r2SCAN+rVV10 predicts that TaMo2VSe8 (P3m1) (-1.5% uniaxial strain along [11-20]) has a lattice constant a of 3.354 Å, a lattice constant c of 26.07 Å, a density of 6.968 g/cm³, a mean distance to the nearest neighbour of 2.532 Å, a shortest distance from Mo to its first shell of neighbours of 2.532 Å and a longest distance from Mo to its first shell of neighbours of 2.546 Å.
DFT (r2SCAN) predicts that Co9B2Ge4 (I-42m) has a lattice constant a of 8.667 Å, a lattice constant c of 4.267 Å, a density of 8.728 g/cm³, a mean distance to the nearest neighbour of 2.171 Å, a shortest distance from B to its first shell of neighbours of 2.118 Å and a longest distance from B to its first shell of neighbours of 2.151 Å.
DFT (r2SCAN) gives CrTa11 (Cmmm) (at 4 GPa) a lattice constant a of 4.603 Å, a lattice constant b of 13.78 Å, a lattice constant c of 6.523 Å, a density of 16.39 g/cm³, a mean distance to the nearest neighbour of 2.772 Å and a shortest distance from Cr to its first shell of neighbours of 2.727 Å.
r2SCAN+D3(BJ) predicts that SnAl2CdO6 (P-3m1) (+1% biaxial strain in the (0001) plane) has a lattice constant a of 3.187 Å, a lattice constant c of 12.99 Å, a density of 5.537 g/cm³, a mean distance to the nearest neighbour of 1.910 Å, a shortest distance from Al to its first shell of neighbours of 1.696 Å and a longest distance from Al to its first shell of neighbours of 1.897 Å.
r2SCAN+D3(BJ) gives ZrTeS2 (Pm) a lattice constant a of 5.482 Å, a lattice constant b of 3.758 Å, a lattice constant c of 9.410 Å, a density of 4.887 g/cm³, a mean distance to the nearest neighbour of 2.479 Å and a β of the conventional cell of 97.33 °.
DFT (r2SCAN) predicts that spinel V2MgO4 (remark: not the ground state) has a lattice constant a of 8.397 Å, a density of 4.266 g/cm³ and a mean distance to the nearest neighbour of 1.975 Å. Measurements on it find a = 8.385 Å (magnesiocoulsonite) and a density of 4.246 g/cm³ (spinel, X-ray density).
DFT (r2SCAN) gives Re2U (Cmcm) (+2% biaxial strain in the (001) plane) a lattice constant a of 5.958 Å, a lattice constant b of 9.077 Å, a lattice constant c of 8.061 Å, a density of 18.60 g/cm³, a mean distance to the nearest neighbour of 2.607 Å and a shortest distance from U to its first shell of neighbours of 2.651 Å. Measurements on Re2U (Cmcm) find a = 5.6, b = 9.18, c = 8.46 Å (diffraction, on the paper's own axes).
r2SCAN+rVV10 gives TiWZr2Te8 (C2/m) a lattice constant a of 13.51 Å, a lattice constant b of 7.638 Å, a lattice constant c of 6.592 Å, a density of 7.005 g/cm³, a mean distance to the nearest neighbour of 2.795 Å and a β of the conventional cell of 90.23 °.
DFT (r2SCAN) gives ordered Zr0.5Ti0.5O2 (Pmmm) a lattice constant a of 3.126 Å, a lattice constant b of 6.689 Å, a lattice constant c of 6.729 Å, a density of 4.794 g/cm³, a mean distance to the nearest neighbour of 2.009 Å and a shortest distance from O to its first shell of neighbours of 1.962 Å. Experiment gives Zr0.5Ti0.5O2 (orthorhombic, Pbcn) a density of 5.15 g/cm³ (theoretical density from unit cell).
DFT (r2SCAN) gives Ag2HgSnS2Se2 (P1) a lattice constant a of 5.874 Å, a lattice constant b of 5.905 Å, a lattice constant c of 7.346 Å, a density of 5.971 g/cm³ and a mean distance to the nearest neighbour of 2.508 Å.
DFT (PBEsol) gives m-HfO2 (-0.75% biaxial strain in the (001) plane) a lattice constant a of 5.040 Å, a lattice constant b of 5.118 Å, a lattice constant c of 5.279 Å, a density of 10.41 g/cm³, a mean distance to the nearest neighbour of 2.054 Å and a shortest distance from Hf to its first shell of neighbours of 2.021 Å. Experiment gives HfO2 (P21/c) a = 5.116, b = 5.172, c = 5.295 Å (on the paper's own axes). Experiment gives unstrained HfO2 (monoclinic, baddeleyite type, P21/c) a density of 10.108 g/cm³ (298 K, X-ray density).
DFT (r2SCAN) gives Al3Co4Nb (I4/mmm) a lattice constant a of 4.103 Å, a lattice constant c of 11.61 Å, a density of 6.964 g/cm³, a mean distance to the nearest neighbour of 2.493 Å, a shortest distance from Nb to its first shell of neighbours of 2.528 Å and a longest distance from Nb to its first shell of neighbours of 2.528 Å.
DFT (r2SCAN) gives Nb2WCo4Ag (Pmmm) (-1.5% uniaxial strain along [100]) a lattice constant a of 3.672 Å, a lattice constant b of 3.844 Å, a lattice constant c of 7.566 Å, a density of 11.09 g/cm³, a mean distance to the nearest neighbour of 2.558 Å and a shortest distance from Co to its first shell of neighbours of 2.500 Å.
DFT (r2SCAN) predicts that Ga4AgCu3Pt8 (Immm) has a lattice constant a of 5.695 Å, a lattice constant b of 7.050 Å, a lattice constant c of 11.40 Å, a density of 15.52 g/cm³, a mean distance to the nearest neighbour of 2.642 Å and a shortest distance from Cu to its first shell of neighbours of 2.616 Å.
DFT (PBEsol) gives Al2CoFe (P4/mmm) (P4/mmm order with 33% unlike pairs) a lattice constant a of 2.831 Å, a lattice constant c of 5.676 Å, a density of 6.161 g/cm³ and a mean distance to the nearest neighbour of 2.452 Å.
DFT (r2SCAN) predicts that Rh5Hf (Cmmm) (+1.5% biaxial strain in the (100) plane) has a lattice constant a of 3.806 Å, a lattice constant b of 11.92 Å, a lattice constant c of 3.928 Å, a density of 12.92 g/cm³, a mean distance to the nearest neighbour of 2.710 Å and a shortest distance from Hf to its first shell of neighbours of 2.735 Å.
DFT (r2SCAN) predicts that TiHf2O5 (Cmc21) (at 4 GPa) has a lattice constant a of 3.951 Å, a lattice constant b of 10.40 Å, a lattice constant c of 10.38 Å, a density of 7.555 g/cm³, a mean distance to the nearest neighbour of 2.036 Å and a shortest distance from Hf to its first shell of neighbours of 1.989 Å.
rev-vdW-DF2 gives Sb2S2Se (R3m) a lattice constant a of 3.960 Å, a lattice constant c of 27.76 Å, a density of 5.111 g/cm³ and a mean distance to the nearest neighbour of 2.774 Å.
DFT (r2SCAN) gives ordered Sn0.375Ge0.375Si0.25 (R3m) a lattice constant a of 4.197 Å, a lattice constant c of 41.70 Å, a density of 4.936 g/cm³ and a mean distance to the nearest neighbour of 2.553 Å.
DFT (r2SCAN) predicts that TiTaNbHfC4 (P-1) has a lattice constant a of 5.484 Å, a lattice constant b of 6.333 Å, a lattice constant c of 6.334 Å, a density of 10.13 g/cm³, a mean distance to the nearest neighbour of 2.220 Å and a shortest distance from Hf to its first shell of neighbours of 2.269 Å.
r2SCAN+D3(BJ) gives C5H4N2Se2 (P21/m) a lattice constant a of 6.803 Å, a lattice constant b of 5.626 Å, a lattice constant c of 8.200 Å, a density of 2.711 g/cm³, a mean distance to the nearest neighbour of 1.259 Å and a β of the conventional cell of 102.6 °.
r2SCAN+D3(BJ) gives TaNbS4 (P-3m1) (-1% biaxial strain in the (0001) plane) a lattice constant a of 3.292 Å, a lattice constant c of 24.11 Å, a density of 5.899 g/cm³, a mean distance to the nearest neighbour of 2.460 Å, a shortest distance from Ta to its first shell of neighbours of 2.458 Å and a longest distance from Ta to its first shell of neighbours of 2.460 Å.
DFT (r2SCAN) predicts that PbIrBa (P4/nmm) has a lattice constant a of 4.669 Å, a lattice constant c of 8.155 Å, a density of 10.03 g/cm³, a mean distance to the nearest neighbour of 2.986 Å, a shortest distance from Pb to its first shell of neighbours of 2.778 Å and a longest distance from Pb to its first shell of neighbours of 2.778 Å.
HSE06+D3 gives C2ZnN2Se2 (C2/m) (at 0.5 GPa) a lattice constant a of 12.46 Å, a lattice constant b of 3.683 Å, a lattice constant c of 5.759 Å, a density of 3.467 g/cm³ and a mean distance to the nearest neighbour of 1.553 Å.
DFT (r2SCAN) gives Ga4In3P3Sb4 (R3m) (+2.25% uniaxial strain along [0001]) a lattice constant a of 4.241 Å, a lattice constant c of 75.40 Å, a density of 5.103 g/cm³, a mean distance to the nearest neighbour of 2.577 Å, a shortest distance from P to its first shell of neighbours of 2.392 Å and a longest distance from P to its first shell of neighbours of 2.596 Å.
DFT (r2SCAN) gives Zn6MgSe5Te2 (R3m) (-1.6% biaxial strain in the (0001) plane) a lattice constant a of 4.055 Å, a lattice constant c of 71.79 Å, a density of 5.198 g/cm³, a mean distance to the nearest neighbour of 2.489 Å, a shortest distance from Te to its first shell of neighbours of 2.563 Å and a longest distance from Te to its first shell of neighbours of 2.668 Å.
DFT (PBEsol) predicts that Rh2CoPtAl4 (R-3m) (-1% biaxial strain in the (0001) plane) has a lattice constant a of 4.147 Å, a lattice constant c of 20.70 Å, a density of 9.170 g/cm³, a mean distance to the nearest neighbour of 2.511 Å, a shortest distance from Al to its first shell of neighbours of 2.486 Å and a longest distance from Al to its first shell of neighbours of 3.075 Å.
DFT (r2SCAN) gives Pd2Fe5Mn (Pmmm) (+2% biaxial strain in the (001) plane) a lattice constant a of 4.217 Å, a lattice constant b of 4.274 Å, a lattice constant c of 5.932 Å, a density of 8.496 g/cm³, a mean distance to the nearest neighbour of 2.561 Å and a shortest distance from Fe to its first shell of neighbours of 2.533 Å.
DFT (PBEsol) gives CuNpPO (P4/nmm) (+1.6% uniaxial strain along [001]) a lattice constant a of 3.700 Å, a lattice constant c of 8.187 Å, a density of 10.30 g/cm³, a mean distance to the nearest neighbour of 2.308 Å, a shortest distance from O to its first shell of neighbours of 2.270 Å and a longest distance from O to its first shell of neighbours of 2.270 Å. As measured, unstrained CuNpPO (P4/nmm) has a = 3.773, c = 8.189 Å (100 K, diffraction).
hybrid DFT (HSE06) gives Ga4BP5 (R3m) (at 3 GPa) a lattice constant a of 3.701 Å, a lattice constant c of 45.72 Å, a density of 4.083 g/cm³, a mean distance to the nearest neighbour of 2.220 Å, a shortest distance from Ga to its first shell of neighbours of 2.298 Å and a longest distance from Ga to its first shell of neighbours of 2.337 Å.
r2SCAN+rVV10 gives ZnPb2O2Cl2 (C2/m) (-1.5% biaxial strain in the (001) plane) a lattice constant a of 11.32 Å, a lattice constant b of 3.733 Å, a lattice constant c of 7.554 Å, a density of 7.087 g/cm³, a mean distance to the nearest neighbour of 2.241 Å and a shortest distance from Cl to its first shell of neighbours of 2.691 Å.
hybrid DFT (HSE06) gives SnZnP14 (Pnma) (+3% uniaxial strain along [010]) a lattice constant a of 12.94 Å, a lattice constant b of 10.09 Å, a lattice constant c of 10.55 Å, a density of 2.978 g/cm³, a mean distance to the nearest neighbour of 2.250 Å and a shortest distance from Zn to its first shell of neighbours of 2.451 Å.